Calculated properties

Rh4GaGeAs2 (P1) by r²SCAN+rVV10 => volume 15.1 A^3/atom
HfO2 (Pca21) by HSE => computed lowest direct bandgap 6.34 eV, ρ_calc 10.47 g/cm3, formation energy with respect to competing phases 24 meV per atom [observed: HfO2 (monoclinic, P21/c): smallest direct gap 5.61 eV (powder, 300 K, diffuse reflectance); HfO2 (phase not stated): density 10.108 g/cm³ (X-ray diffraction)]
CuTaO3 (C2/m) by GGA-PBEsol => volume 13.8 A^3/atom
ThC (P63/mmc), (10-12) surface by r²SCAN => workfunction 2.97 eV
CsBa7Ir12O36(O2) (R3) by r²SCAN => ρ_calc 7.82 g/cm3, formation energy with respect to competing phases 16 meV per atom, energy of cohesion 5.09 eV atom⁻¹, total DOS at the Fermi energy 0.31 per eV per atom
SrLa2Al3O9 (P-3m1) by r²SCAN (remark: the magnetic order is undecided) => magnetic moment per atom 0.06 μB/atom
CaMgW2O8 (C2/m) by HSE => computed lowest direct bandgap 5.95 eV, ρ_calc 5.08 g/cm3, formation energy with respect to competing phases 58 meV per atom
Na15AuMo8O32 (C2/m) by r²SCAN => volume 13.5 A^3/atom